As measured, Ba2YInSe5 (Cmc21) has a volume of 29.37 Å³/atom (153 K, diffraction).
Q: What does r2SCAN+rVV10 give for orthorhombic Ba₂YInSe₅ in Cmc2₁?
A: The volume is 29.7 Å³/atom.